When spinel Co<sub>3</sub>S<sub>4</sub> is calculated with PET-MAD-S 1.6 (machine-learned potential), the volume is 14.1 Å³ per atom. In experiments on it, the volume is 14.91 Å³/atom (diffraction).

When Ti<sub>5</sub>Ga<sub>4</sub> (space group P6<sub>3</sub>/mcm, #193) (+2% uniaxial strain along [0001]) is calculated with r2SCAN, the lattice constant a is 7.797 Å, the lattice constant c is 5.507 Å, the density is 5.936 g/cm³, the mean distance to the nearest neighbour is 2.647 Å, the shortest distance from Ga to its first shell of neighbours is 2.606 Å and the longest distance from Ga to its first shell of neighbours is 2.852 Å. Experiment gives unstrained Ti5Ga4 (P63/mcm) a = 7.861, c = 5.452 Å (diffraction).

When Pt3PdSi4 (space group Pm) (-1.5% uniaxial strain along [100]) is calculated with PET-OMAD-S (machine-learned potential), the volume is 14.7 Å³ per atom.

When GeO<sub>2</sub> (space group I4<sub>1</sub>/amd, #141) is calculated with PBEsol, the lowest optical phonon at the zone centre (negative if imaginary) is 191.8 cm⁻¹, the mean electronic relative permittivity is 4.037, the long-wavelength refractive index (mean over directions) is 2.009 and the birefringence (extraordinary less ordinary index) is 0.012. Experimentally, GeO2 (P42/mnm) has an electronic permittivity of 4.4 (along c). Experimentally, GeO2 (hexagonal, P3121) has a size of the birefringence of 0.04. Experimentally, GeO2 (quartz, P3121) has a refractive index of 1.735.